Simulation summary

According to vdW-DF2, intermetallic Cr5Mo2 (I4/mmm, no. 139) has a volume per atom of 14 Å³/atom. According to rev-vdW-DF2, HfS3 (P21/m) (+0.5% uniaxial strain along [010]) has a volume per atom of 20 Å³/atom. According to DFT-PBEsol, Ba2NbMoO6 (barium niobium molybdenum oxide) (Fm-3m, no. 225) (under 20 GPa pressure) (remark: not the ground state) has a volume per atom of 12 Å³/atom. According to DFT-PBEsol, intermetallic Pt2NiCu9 (Cmmm, no. 65) (+1.5% (001) biaxial strain) has a volume per atom of 12 Å³/atom. At the MS2 level, B2 PtTi (Pm-3m) (at 16 GPa) shows a volume per atom of 15 Å³/atom. When PtTi (Pm-3m) at ambient pressure is measured, the volume is 16.26 Å³/atom (diffraction). At the DFT (r2SCAN) level, Cd4Se3Te (Cm, no. 8) (-1.2% (100) biaxial strain) shows a volume per atom of 30 Å³/atom. According to PET-OMat-S (machine-learned potential), Sc3CuO (scandium copper oxide) (Cmcm, no. 63) (uniaxially strained by +2% along [100]) has a volume per atom of 16 Å³/atom. At the hybrid DFT (HSE06) level, LiAgGa2Sn2Se8 (Imm2, no. 44) shows a volume per atom of 24 Å³/atom. According to PET-OMat-S (machine-learned potential), Cu3AgPb2S4Se2 (P1, no. 1) has a volume per atom of 24 Å³/atom. At the DFT (r2SCAN) level, BSiSbN4 (R3, no. 146) shows a volume per atom of 15 Å³/atom. At the DFT (r2SCAN) level, AgCu2I4 (silver copper iodide) (P-42m, no. 111) (+2% (110) biaxial strain) shows a volume per atom of 33 Å³/atom. According to DFT (r2SCAN), NiPt3Te4 (nickel platinum telluride) (Fmmm, no. 69) has a volume per atom of 26 Å³/atom. At the DFT (r2SCAN) level, Sr2Ca2SiGe (Imma, no. 74) (-3% (001) biaxial strain) shows a volume per atom of 30 Å³/atom. According to rVV10, C8H4As2 (P21/c) (at 4.5 GPa) has a volume per atom of 12 Å³/atom. At the optB88-vdW level, intermetallic Au2CuSn (Fm-3m, no. 225) (under 4 GPa pressure) shows a volume per atom of 18 Å³/atom. According to MACE-MPA-0+D3(BJ) (machine-learned potential), stannite Cu2CdSnS4 has a volume per atom of 21 Å³/atom. According to revTPSS, RaSnCl6 (radium tin chloride) (R-3, no. 148) has a volume per atom of 28 Å³/atom. At the vdW-DF2 level, LaFCl2 (R3m) shows a volume per atom of 25 Å³/atom. According to MACE-MPA-0 (machine-learned potential), Sc5AsS4 (Immm, no. 71) has a volume per atom of 18 Å³/atom. At the DFT (r2SCAN) level, Y5NiSe4 (I4/m) (+2.4% biaxial strain in the (001) plane) shows a volume per atom of 25 Å³/atom. According to hybrid DFT (HSE06), intermetallic RhPtAgAl (F-43m, no. 216) (under 5 GPa pressure) has a volume per atom of 15 Å³/atom. At the DFT-PBEsol level, ScMg3AlO6 (R3m) shows a volume per atom of 11 Å³/atom. According to SOGGA, SrGaSiH (P3m1, no. 156) (+2.4% (10-10) biaxial strain) has a volume per atom of 18 Å³/atom. Experimentally, unstrained SrGaSiH (P3m1) has a volume of 19.00 Å³/atom (diffraction). According to DFT (r2SCAN), SrCoF4 (Cmcm) has a volume per atom of 14 Å³/atom. At the DFT (r2SCAN) level, ZrPb2 (Fddd) shows a volume per atom of 27 Å³/atom. According to TM, intermetallic BaAu2AlSn (P4/nmm, no. 129) (under 0.5 GPa pressure) has a volume per atom of 24 Å³/atom. At the DFT-PBEsol level, InGa4PAs4 (R3m, no. 160) shows a volume per atom of 23 Å³/atom. According to DFT (r2SCAN), LiRuPb2O6 (lithium ruthenium lead oxide) (I4/m, no. 87) has a volume per atom of 12 Å³/atom. According to DFT (r2SCAN), InGa3Al4As8 (indium gallium aluminum arsenide) (C2, no. 5) (under 1.5 GPa pressure) has a volume per atom of 23 Å³/atom. According to SevenNet-0 (machine-learned potential), MgGa2S4 (R3m) has a volume per atom of 20 Å³/atom. Measurements on MgGa2S4 (C2/c) find a volume of 20.81 Å³/atom (diffraction). At the PET-OMat-S+D3(BJ) (machine-learned potential) level, ZrSn2S2Se4 (Cm, no. 8) (under 2 GPa pressure) shows a volume per atom of 23 Å³/atom. At the r²SCAN+D3(BJ) level, C12H8AgN5O3 (C2, no. 5) shows a volume per atom of 11 Å³/atom. In the lab, C12H8AgN5O3 (C2) shows a volume of 11.46 Å³/atom (293 K, diffraction).